trigonal CuSb (space group P-3m1, #164), no spin / r2SCAN meta-GGA / cell volume per atom: 22 Å3/atom
ScTa2S4 (space group P21/m) / r2SCAN meta-GGA / cell volume per atom: 20 Å3/atom
orthorhombic Li2MgSnSe4 (space group P2_12_12_1, #19) / r2SCAN+rVV10 / cell volume per atom: 26 Å3/atom
monoclinic Hf3NiAl8 (space group C2/m, #12) / r2SCAN meta-GGA / cell volume per atom: 16 Å3/atom
KBaMg3As3 (space group P4/nmm) / r2SCAN+rVV10 / cell volume per atom: 26 Å3/atom
monoclinic Bi2CuHf4S11Cl (space group P2_1/m, #11) / DFT (PBEsol) / cell volume per atom: 23 Å3/atom
orthorhombic Nb2Mo3O14 (space group Imm2, #44) / r2SCAN+rVV10 / cell volume per atom: 13 Å3/atom
tetragonal TiNb2Mo2Tc2 (space group I4/mmm, #139) / r2SCAN meta-GGA / cell volume per atom: 16 Å3/atom
rhombohedral Sc2Zr10Ga4C7Br (space group R3m, #160) / r2SCAN meta-GGA / cell volume per atom: 16 Å3/atom
Mo13C10 (space group Immm) / r2SCAN meta-GGA / cell volume per atom: 11 Å3/atom
cubic Li6VO5Cl (space group F-43m, #216) / r2SCAN meta-GGA / cell volume per atom: 11 Å3/atom
tetragonal NdRu2Ge2 (space group I4/mmm, #139) / r2SCAN meta-GGA / cell volume per atom: 18 Å3/atom
VIrGe (space group F-43m) / r2SCAN meta-GGA / cell volume per atom: 16 Å3/atom
hexagonal Sc2TaAlC2 (space group P6_3/mmc, #194) / r2SCAN meta-GGA / cell volume per atom: 15 Å3/atom
triclinic Y4Bi4AuRhSn6O28 (space group P1, #1) / r2SCANh / cell volume per atom: 13 Å3/atom
rhombohedral Li2Cu2Al (space group R-3m, #166) / r2SCAN meta-GGA / cell volume per atom: 13 Å3/atom
triclinic Li4TeO5 (space group P-1, #2) / HSE06 hybrid DFT / cell volume per atom: 9 Å3/atom; vs measured: volume = 9.12 Å³/atom (diffraction)
orthorhombic SrY4Ga5 (space group Cmcm, #63) / r2SCAN+rVV10 / cell volume per atom: 25 Å3/atom
CoFeN2 (space group P-4m2) / r2SCAN meta-GGA / cell volume per atom: 10 Å3/atom
triclinic Hf15AsO32 (space group P1, #1) / r2SCAN meta-GGA / cell volume per atom: 12 Å3/atom
trigonal Ti4Mo2Tc3 (space group P-3m1, #164) / r2SCAN meta-GGA / cell volume per atom: 15 Å3/atom
Mg2Ni2Ta2O9 (space group P3c1) / r2SCAN+U / cell volume per atom: 11 Å3/atom
tetragonal NaIr5Zn2Al2As (space group P4/nmm, #129) / r2SCAN meta-GGA / cell volume per atom: 15 Å3/atom
TlZnOF3 (space group Pmn21) / r2SCAN+rVV10 / cell volume per atom: 13 Å3/atom